With r2SCAN+U, we obtain for MgMnFeO4 (Imma) a computed VBM–CBM gap of 1.14 eV. With HSE06 hybrid DFT, we obtain for NaTl2GaF6 (Fm-3m) an enthalpy of formation of -2.48 eV per atom. With r2SCAN+U, we obtain for CdNi4Mn7F24 (P2) a maximum local moment m_max of 4.25 μB, a saturation magnetization of 0.00 T and an energy of the lowest non-ferromagnetic order relative to the ferromagnetic state of -21 meV per magnetic atom. With r2SCAN+rVV10, we obtain for TlSBr7 (R3m) a mean atomic volume of 49.6 Å^3/atom. With r2SCAN with independent particles and HSE06's gap, at 589 nm, we obtain for LaCuS2 (P2_1/c) (gap: HSE06, wavelength: 589, thickness: 500) a n at 589 nm (for ħω < direct E_g) of 3.07 and a birefringence at 589 nm (if below the direct band gap) of 0.200. With r2SCAN meta-GGA, we obtain for Rb3VO4 (I-42m) a net magnetization of 0.00 Bohr magnetons per atom. Measurements on AlOCl (Pmmn) find a density of 2.6 g/cm³ (powder, X-ray density, X-ray diffraction). With r2SCAN+D4, we obtain for AlOCl (Pca21) a mass density of 2.34 g/cm^3 and an energy relative to the most stable decomposition products of 33 meV atom⁻¹. Calculations on LiAgGa2Te4 (I-4) with r2SCAN+rVV10 yield a computed VBM–CBM gap of 1.53 eV. With r2SCAN meta-GGA, we obtain for Er3Au (P4_2/n) a mass density of 10.83 g/cm^3 and a density of states at the Fermi level of 1.11 per eV per atom. With HSE06 hybrid DFT, we obtain for BeMn4Se5 (I-4) a computed VBM–CBM gap of 3.14 eV. With r2SCAN meta-GGA, we obtain for Ba2BC2N2(CN) (Cm) a mass density of 3.52 g/cm^3, an energy relative to the most stable decomposition products of 289 meV atom⁻¹ and an E_coh per atom of 5.81 eV per atom. Calculations on As2SeS2 (Cmc2_1) with r2SCAN+rVV10 yield a mass density of 3.69 g/cm^3 and an E_coh per atom of 3.13 eV per atom. With r2SCAN+rVV10, we obtain for Tl2Ti(BO3)2 (R-3) an enthalpy of formation of -2.36 eV per atom. With r2SCAN meta-GGA, we obtain for TiNi2Cu (P4/mmm) a net magnetization of 0.19 Bohr magnetons per atom. With r2SCAN meta-GGA, we obtain for Fe2IrH (P-3m1) a net magnetization of 0.00 Bohr magnetons per atom. With r2SCAN meta-GGA, we obtain for Cs7Co2Cl6F5 (P4/mmm) a net magnetization of 0.00 Bohr magnetons per atom. Calculations on TmTi3Bi4 (Fmmm) with DFT (PBEsol) yield a mean atomic volume of 22.6 Å^3/atom. With PBEsol+U+V (U and V by linear response), we obtain for NaCoVSiO6 (C2) (element: Co) a PBEsol+U+V band gap of 3.36 eV. Calculations on CsAuO2 (I-42d) with r2SCAN meta-GGA yield a mean atomic volume of 26.5 Å^3/atom. Calculations on Fr2GeF6 (Fm-3m) with r2SCAN+rVV10 yield a mean atomic volume of 20.6 Å^3/atom. With r2SCAN meta-GGA, we obtain for AgCo3CrSe5 (P3m1) a net magnetization of 0.00 Bohr magnetons per atom. Calculations on KTh2Se6 (Immm) with HSE06 hybrid DFT yield a net magnetization of 0.00 Bohr magnetons per atom. With r2SCAN meta-GGA, we obtain for Sc2Ga3 (Fdd2) a bulk modulus B of 89 GPa. When BaTm2NiO5 (Immm) is measured, the volume is 13.41 Å³/atom (diffraction). Calculations on BaTm2NiO5 (Immm) with DFT (PBE) yield a mean atomic volume of 13.4 Å^3/atom. In the lab, SnO (P4/nmm) shows a volume of 18.13 Å³/atom (296 K, diffraction). With optB86b-vdW, we obtain for tin monoxide (Pca2_1) a mean atomic volume of 19.2 Å^3/atom. With r2SCAN meta-GGA, we obtain for Sc3NiPt2Al3 (P-62m) a mean atomic volume of 16.8 Å^3/atom. With DFT (PBE), we obtain for La2CuAu2 (P4/mbm) a computed VBM–CBM gap of 0.00 eV. Calculations on copper metaphosphate (C2/c) with r2SCAN meta-GGA yield an enthalpy of formation of -1.96 eV per atom. Calculations on orthorhombic calcium ferrate(IV) with r2SCAN+U yield a mass density of 4.46 g/cm^3, an energy relative to the most stable decomposition products of -22 meV atom⁻¹ and a density of states at the Fermi level of 0.12 per eV per atom. With HSE06 hybrid DFT, we obtain for TlSrF3 (P4/nmm) a computed smallest direct gap of 5.12 eV and a mass density of 5.70 g/cm^3. Calculations on K2Ge4O9 (P63/m) with G₀W₀@r2SCAN, before the exciton yield a computed G0W0 band gap without excitonic effects of 5.92 eV. Calculations on ScGa(BO3)2 (R-3) with HSE06 hybrid DFT yield a computed smallest direct gap of 6.67 eV.